Computed values

| crystal | symmetry | experiment | theory | result |
|---|---|---|---|---|
| HgBaSe2 | Pnma | HgBaSe2 (Pmc21): volume 30.76 Å³/atom (153 K, diffraction) | DFT-r2SCAN | volume 32 Å³ per atom |
| gadolinium pyrosilicate (Gd2Si2O7) | C2/m | - | r²SCANh | net spin moment 0.0 Bohr magnetons per atom |
| NbTeI | C2/m | - | r²SCAN+D4 | E_exf per unit area 13.6 meV/Å² |
| PtSr2O3 | Imm2 | - | r²SCAN+rVV10 | volume 15 Å³ per atom |